Calculations on H₄Pb₂CuO₄I₂ [P4mm, No. 99] with PBEsol yield an average volume per atom of 16.9 Å³ per atom. As measured, C12H6Se6 (C2/c) at ambient pressure has a volume of 16.01 Å³/atom (295 K, diffraction). With r2SCAN+D3(BJ), we obtain for C₁₂H₆Se₆ [C2/c, No. 15] (4 GPa) an average volume per atom of 12.4 Å³ per atom. Calculations on PbLiSeF [P4/nmm, No. 129] with r2SCAN-L yield an average volume per atom of 19.1 Å³ per atom. With BLYP, we obtain for NbIrCu4 [F-43m] an average volume per atom of 13.8 Å³ per atom. With r2SCAN+rVV10, we obtain for CrZn₁₂ [Im3̄, No. 204] (remark: not the ground state) an average volume per atom of 14.7 Å³ per atom. Calculations on CoNi [R3̄m, No. 166] with PBEsol yield an average volume per atom of 10.4 Å³ per atom. When unstrained SrSnO3 (Pnma) is measured, the volume is 13.13 Å³/atom (diffraction). Calculations on tetragonal SrSnO₃ [I4/mcm, No. 140] (under uniaxial strain of -1.2% in the [110] direction) with HSE06 yield an average volume per atom of 13.1 Å³ per atom. With vdW-DF3-opt2, we obtain for CoGa₂ [P4/mmm, No. 123] an average volume per atom of 14.7 Å³ per atom. When unstrained Cu3AsS4 (Pmn21) is measured, the volume is 18.37 Å³/atom (diffraction). With PBEsol, we obtain for Cu3AsS4 [P-43m] (-0.8% biaxial strain in the (001) plane) an average volume per atom of 17.8 Å³ per atom. Experimentally, C5H11NO5 (Cc) has a volume of 8.36 Å³/atom (122 K, diffraction). Calculations on C5H11NO5 [Cc] with r2SCAN+D3(BJ)-ATM yield an average volume per atom of 8.1 Å³ per atom. With OFR2, we obtain for Cs₂TeCl₄Br₂ [I4/mmm, No. 139] an average volume per atom of 32.3 Å³ per atom. With PET-OMat-S (machine-learned potential), we obtain for Al₄B₃Sb₇ [Imm2, No. 44] an average volume per atom of 24.8 Å³ per atom. Calculations on Mg₂FePN₄ [Fmm2, No. 42] with PBEsol yield an average volume per atom of 11.0 Å³ per atom. With PBEsol, we obtain for ZrTiPd₂Cu₂Al₂ [P4̄m2, No. 115] (under uniaxial strain of +0.75% in the [001] direction) an average volume per atom of 14.8 Å³ per atom. With r2SCAN, we obtain for Cs₃PSeS₂ [Cm, No. 8] (Cm-ordered, unlike-pair fraction 67%) an average volume per atom of 35.8 Å³ per atom. Calculations on ScTi₂N₃ [P3̄m1, No. 164] with HSE06 yield an average volume per atom of 9.9 Å³ per atom. With PBEsol, we obtain for SrCa₅Pt₃Li₃ [Cm, No. 8] (1 GPa) an average volume per atom of 26.4 Å³ per atom. Calculations on Nb₄Mo₃Ru [Pmmm, No. 47] ((001)-plane biaxial strain: -1%) with r2SCAN yield an average volume per atom of 16.3 Å³ per atom. When MgO (Fm-3m) at ambient pressure is measured, the volume is 9.35 Å³/atom (300 K, diffraction). Calculations on MgO [Pm3̄m, No. 221] (4 GPa) with TPSS yield an average volume per atom of 9.0 Å³ per atom. Calculations on Ba₄SiCl₄ [C2/m, No. 12] with PET-MAD-S 1.6 (machine-learned potential) yield an average volume per atom of 40.3 Å³ per atom. As measured, MnRh (Pm-3m) has a volume of 14.10 Å³/atom (diffraction). With MS-B86bl, we obtain for MnRh [Pmma, No. 51] (remark: not the ground state; doubtful) an average volume per atom of 12.0 Å³ per atom. Calculations on GeC [P3m1, No. 156] with GFN1-xTB (tight binding) yield an average volume per atom of 12.4 Å³ per atom. Calculations on BaBi₂Al₂O₇ [R32, No. 155] (under uniaxial strain of -1% in the [0001] direction) with HSE06 yield an average volume per atom of 17.7 Å³ per atom. With N12, we obtain for CdSc₂Zr [P4/mmm, No. 123] ((001)-plane biaxial strain: +0.75%) an average volume per atom of 22.4 Å³ per atom. With vdW-DF3-opt1, we obtain for Mg₆SnSiNF [F4̄3m, No. 216] an average volume per atom of 16.4 Å³ per atom. Calculations on Bi₃SbS₂Te₄ [R3m, No. 160] ((0001)-plane biaxial strain: -1.2%) with HSE06+D3 yield an average volume per atom of 30.6 Å³ per atom. Calculations on NbRe [Cmmm] with r2SCAN yield an average volume per atom of 16.1 Å³ per atom. In experiments on C9H8BrNO2 (P-1), the volume is 11.08 Å³/atom (296 K, diffraction). Calculations on C₉H₈BrNO₂ [P1̄, No. 2] with HSE06+D3 yield an average volume per atom of 10.6 Å³ per atom. With PBEsol, we obtain for CoCuAl₄O₈ [F4̄3m, No. 216] an average volume per atom of 9.4 Å³ per atom. Calculations on NbMoW₅ [Cm, No. 8] ((001)-plane biaxial strain: -3%) with MACE-MPA-0 (machine-learned potential) yield an average volume per atom of 15.9 Å³ per atom. Calculations on BaRh₃Zn₂ [P6/mmm, No. 191] with PBEsol yield an average volume per atom of 17.8 Å³ per atom. Calculations on KH₂OCl [Pmma, No. 51] with HSE06 yield an average volume per atom of 19.0 Å³ per atom.